PbSnS$_2$ (R$\bar{3}$m)
functional: HSE06
theoretical band-gap energy: 0.4 eV
lab value: PbSnS2 (Pnma): optical gap 1.05 eV

delta-Ni2Al3 (P-3m1), (0001) surface, 14.8 Å film
functional: PBE
theoretical band-gap energy: 0.0 eV

Ga3AlN3P (Cm)
functional: HSE06
theoretical band-gap energy: 1.0 eV

Au$_2$Ag$_7$Sn$_3$ (Amm2)
functional: PBE
theoretical band-gap energy: 0.0 eV

B1 PbTe (001), 19.7 Å thin film
functional: r2SCAN
theoretical band-gap energy: 1.3 eV
lab value: bulk PbTe (rock salt, Fm-3m): band gap 0.19 eV (4 K, earlier experiment)

TaSi$_2$ (Fddd)
functional: PBEsol
theoretical band-gap energy: 0.0 eV
lab value: TaSi2 (P6222): band gap 0 eV (a metal, no gap)

Ag$_6$InGa (P4/mmm)
functional: PBEsol
theoretical band-gap energy: 0.0 eV

full-Heusler NbFe2Al (Fm-3m), (110) surface, 8.4 Å film
functional: PBEsol
remark: doubtful
theoretical band-gap energy: 0.0 eV

monoclinic Cu$_2$SnS$_3$ (010), 17.4 Å thin film
functional: HSEsol
theoretical band-gap energy: 0.7 eV

AlB3Sb3As (R3m)
functional: HSE06
theoretical band-gap energy: 0.5 eV

In$_4$SnGeSi$_2$O$_{14}$ (Cm)
functional: PBE
theoretical band-gap energy: 2.3 eV

Cu4OS (P-43m)
functional: PBEsol
theoretical band-gap energy: 1.1 eV

rock-salt AgCl (001), 14.0 Å thin film
functional: PBE0@PBE
theoretical band-gap energy: 3.3 eV
lab value: bulk AgCl (NaCl structure, Fm-3m): band gap 3.25 eV (indirect, at low temperature)

In$_2$GaSb$_3$Te$_9$, freestanding sheet
functional: PBE0@PBE
theoretical band-gap energy: 0.9 eV

HInO$_2$ (100) (Pmn2$_1$), 10.0 Å thin film
functional: PBE0@PBE
theoretical band-gap energy: 4.0 eV
lab value: HInO2 (Pmn21): optical gap 3.7 eV (at an unstated temperature, by diffuse reflectance, on a powder)

Al$_2$NP (11$\bar{2}$0) (R3m), 5.2 Å thin film
functional: HSE06
theoretical band-gap energy: 1.7 eV

PdTe, (11$\bar{2}$0) surface slab, thickness ~10 Å, Pt replacing the outermost Pd atoms
functional: HSE06
theoretical band-gap energy: 0.0 eV

ScAlO3 (R3c), (11-20) surface, 10.1 Å film
functional: BLYP
theoretical band-gap energy: 3.9 eV

OsRuAs4 (P2/m)
functional: r2SCAN
theoretical band-gap energy: 0.7 eV

ScGeSbTe$_3$Se (Pm)
functional: HSE06
remark: doubtful: the step to a band edge, which was taken from another method's bands, may not hold here
theoretical band-gap energy: 0.3 eV

CdP2SnS6 (R-3)
functional: HSE06@PBE
theoretical band-gap energy: 2.1 eV

InAlSb$_2$ (11$\bar{2}$0) (R3m), 6.8 Å thin film
functional: PBE0@PBE
theoretical band-gap energy: 1.3 eV

MgCd$_3$Hg$_2$Zn$_2$Te$_8$ (C2)
functional: HSE06@PBE
theoretical band-gap energy: 1.2 eV

KMnS2 (C2/c), (001) surface, 4.9 Å film
functional: PBE
remark: doubtful: the gap is so narrow that the bands may be crossed or inverted
theoretical band-gap energy: 0.1 eV

SnSSe (P63mc), sheet, 2 layers
functional: r²SCAN+D3(BJ)
theoretical band-gap energy: 1.0 eV
lab value: SnSSe (alloy, P-3m1): band gap 1.59 eV (nanostructure, diffuse reflectance)

Y$_2$Sc$_2$InN$_5$ (100) (C2/m), 4.8 Å thin film
functional: PBEsol
theoretical band-gap energy: 0.0 eV

La$_3$GaBr$_3$ (Pm$\bar{3}$m)
functional: PBEsol
theoretical band-gap energy: 0.0 eV

GaAlO$_3$ (R3c)
functional: PBE
theoretical band-gap energy: 3.9 eV
lab value: GaAlO3 (alloy, R-3c): band gap 6.45 eV (film, XPS energy-loss onset)

Sn$_3$Ge$_3$N$_8$ (P$\bar{6}$)
functional: HSE06
theoretical band-gap energy: 2.1 eV

Sc$_3$YIn$_2$Al$_3$N$_9$ (P31m)
functional: LDA
theoretical band-gap energy: 1.5 eV

InSb, (010) film, about 9 Å thick
functional: PBE
theoretical band-gap energy: 0.0 eV

face-centered cubic Ni (111), 4.0 Å thin film
functional: LDA
theoretical band-gap energy: 0.0 eV
lab value: bulk Ni (Fm-3m): band gap 0 eV (a metal, no gap)